Calculated properties

compound	space group	case	functional	remark	result	observed
intermetallic HfAgPtZn	I-4m2, #119	-	HSE06	-	compression modulus 152 GPa	-
intermetallic MgTi5	P-6m2, #187	at 10 GPa	MACE-MPA-0 (machine-learned potential)	-	average volume per atom 16.7 A^3/atom	-
ScNbO4	P21/c	-	LAK	doubtful: it includes the strain energy of another functional's geometry	enthalpy of formation -3.42 eV per atom	-
B2 MnPd	Pm-3m, #221	+2.4% biaxial strain in the (001) plane	r2SCAN	not the ground state	total magnetic moment per atom 2.27 Bohr magnetons per atom	-
B2 rhodium aluminide	Pm-3m, #221	-	OFR2	-	calculated energy gap 0.00 eV	-
lanthanum gold oxide LaAuO3	Ama2, #40	-	LDA	-	average volume per atom 14.4 A^3/atom	LaAuO3 (Pbcm): volume 15.02 Å³/atom (diffraction)
intermetallic MgPt2In	Pmm2, #25	-	SCAN	doubtful: it includes the strain energy of another functional's geometry	enthalpy of formation -0.76 eV per atom	-
CaTiF6	Fm-3m	+2% uniaxial strain along [110], other dimensions held	PBEsol	without LO-TO splitting	highest optical phonon frequency at Γ 628 1/cm	-